{"compound": "TiSe2", "space_group": "P42/mnm", "experimental value": "TiSe2 (P-3m1): volume = 21.60 Å³/atom (diffraction)", "method": "MACE-MPA-0 (machine-learned potential)", "volume [Å³/atom]": 23.4}